DFT results

* NbTaSi₃C₅ (space group P3m1, #156): r2SCAN meta-GGA bulk resistivity at room temperature 167.1 μΩ cm
* B₃N₂As (space group P3m1, #156), under an applied pressure of 4 GPa: r2SCAN meta-GGA bulk resistivity at room temperature 23.9 μΩ cm
* AuSiP₂ (space group P-4m2, #115): r2SCAN meta-GGA bulk resistivity at room temperature 49.2 μΩ cm
* Al₂MgZn₂ (space group I4/mmm, #139): DFT (PBEsol) bulk resistivity at room temperature 8.4 μΩ cm
* Al₃CuRu₂W₂ (space group P4mm, #99): DFT (PBEsol) bulk resistivity at room temperature 51.3 μΩ cm
* ordered Hf₀.₇₅Zr₀.₂₅N (space group Pmm2, #25): r2SCAN meta-GGA bulk resistivity at room temperature 19.5 μΩ cm
* Zn₃Zr₂Hf (space group P4/mmm, #123): r2SCAN meta-GGA (remark: doubtful) bulk resistivity at room temperature 28.9 μΩ cm
* TaV2Si6 (space group C222): DFT (PBEsol) bulk resistivity at room temperature 42.4 μΩ cm
* TaZrB₄ (space group Immm, #71): DFT (PBEsol) bulk resistivity at room temperature 6.2 μΩ cm
* Al₂ZnHf (space group P4/mmm, #123): r2SCAN meta-GGA bulk resistivity at room temperature 6.3 μΩ cm
* CuIr₂Ru (space group P4/mmm, #123): r2SCAN meta-GGA bulk resistivity at room temperature 10.9 μΩ cm
* V₆CN₂ (space group P-31m, #162), keeping the Ta₆CN₂ lattice: r2SCAN meta-GGA (remark: doubtful) bulk resistivity at room temperature 150.7 μΩ cm
* Rh3Al (space group P63/mmc), on the lattice of Rh3In: DFT (PBEsol) bulk resistivity at room temperature 50.7 μΩ cm
* InAgZr₂ (space group Cmmm, #65), keeping the Zr₂ZnIn lattice: DFT (PBEsol) bulk resistivity at room temperature 27.6 μΩ cm
* AlPt (space group P3m1, #156): r2SCAN meta-GGA bulk resistivity at room temperature 18.1 μΩ cm [experimental value: AlPt (cubic chiral B20 (FeSi type), P213): resistivity 51 μΩ cm (single crystal, 300 K, electrical transport)]
* TiGe (space group P6₃/mmc, #194): r2SCAN meta-GGA bulk resistivity at room temperature 21.2 μΩ cm [experimental value: TiGe (Pnma): resistivity 152.2 μΩ cm (298 K)]
* GaIn₂Te₃ (space group P-3m1, #164), +2% (0001) biaxial strain: r2SCAN meta-GGA bulk resistivity at room temperature 43.7 μΩ cm
* VNbN₂ (space group Imm2, #44), under uniaxial strain of +1.2% in the [001] direction: DFT (PBEsol) (remark: doubtful) bulk resistivity at room temperature 29.1 μΩ cm
* ZnCuY (space group C2/m, #12): r2SCAN meta-GGA bulk resistivity at room temperature 35.0 μΩ cm
* Ti3V3C4Si2 (space group P3m1), on the lattice of Ti3Ta3C4Si2: DFT (PBEsol) bulk resistivity at room temperature 36.3 μΩ cm
* Pt₃Ta₄ (space group P6/mmm, #191): DFT (PBEsol) bulk resistivity at room temperature 32.4 μΩ cm
* Mo₅NbZr₂ (space group C2/m, #12), keeping the Ti₂NbMo₅ lattice: DFT (PBEsol) bulk resistivity at room temperature 7.6 μΩ cm
* CuIrMg₄ (space group I422, #97): DFT (PBEsol) bulk resistivity at room temperature 17.0 μΩ cm
* TiZr₂Si₆ (space group C222, #21): DFT (PBEsol) bulk resistivity at room temperature 20.6 μΩ cm
* AlHf₂Si₂ (space group Immm, #71): DFT (PBEsol) bulk resistivity at room temperature 22.0 μΩ cm
* Nb₃C₂P (space group P6₃/mmc, #194): DFT (PBEsol) bulk resistivity at room temperature 59.6 μΩ cm
* CuAuY₂ (space group Amm2, #38): DFT (PBEsol) bulk resistivity at room temperature 32.4 μΩ cm
* CuPdHfSi₂ (space group I-4m2, #119): DFT (PBEsol) bulk resistivity at room temperature 15.8 μΩ cm
* Hf₂ZrCN₂ (space group Imm2, #44): DFT (PBEsol) bulk resistivity at room temperature 11.6 μΩ cm
* AuPtNb₂ (space group Cmmm, #65): r2SCAN meta-GGA bulk resistivity at room temperature 12.8 μΩ cm
* Sn₄RhIr (space group P4/mmm, #123): r2SCAN meta-GGA bulk resistivity at room temperature 16.2 μΩ cm
* Al₃Ag (space group P2/c, #13): r2SCAN meta-GGA bulk resistivity at room temperature 6.6 μΩ cm